Computed values

Task: estimate the SCAN result for NiSbTe$_4$ [P2/m].
Answer: density of states within about 0.2 eV of the Fermi level 0.570 states/eV per atom

Q: What does MACE-MPA-0 (machine-learned potential) give for Fe2Pt2Ni3 [I4/mmm] (remark: without LO-TO splitting)?
A: The top optical phonon is 251 cm-1.

Q: What does GGA-PBEsol give for tantalum carbide (TaC) [F-43m] (under 3 GPa pressure)?
A: The density of states within about 0.2 eV of the Fermi level is 0.355 states/eV per atom, the mean Fermi velocity is 7.032 10⁵ m/s, the shear modulus (Hill average) is 81.71 GPa, the Young's modulus (Hill average) is 221.1 GPa and the enthalpy relative to the rocksalt structure is 663.7 meV/atom.
Measurements on TaC (B1, Fm-3m) at ambient pressure find a shear modulus of 220 GPa (300 K). Measurements on TaC (Fm-3m) at ambient pressure find a Young's modulus of 487 GPa (nanoindentation).

Q: What does r²SCAN give for 2H-silver?
A: The density of states within about 0.2 eV of the Fermi level is 0.266 states/eV per atom and the mean Fermi velocity is 14.23 10⁵ m/s.

Task: estimate the rev-vdW-DF2 result for Ge$_2$SbScS$_5$ [P3m1].
Answer: energy of formation -0.8 eV/atom

Task: estimate the GGA-PBEsol result for HfRuMoN$_3$ [I4mm] (under 8 GPa pressure).
Answer: lattice constant a 3.092 Å, lattice constant c 12.92 Å, density 11.23 g/cm³, mean distance to the nearest neighbour 2.030 Å, shortest distance from Mo to its first shell of neighbours 1.932 Å and longest distance from Mo to its first shell of neighbours 1.932 Å

Q: What does GGA-PBE give for TiNiSi$_3$ [Cmmm]?
A: The lattice constant a is 3.843 Å, the lattice constant b is 20.25 Å and the lattice constant c is 3.690 Å.

Q: What does GFN1-xTB (tight binding) give for Zr$_3$PtS$_8$ [R-3m] (-3% equibiaxial strain in (11-20)) (remark: doubtful)?
A: The mean electron mass is 0.79 m_e.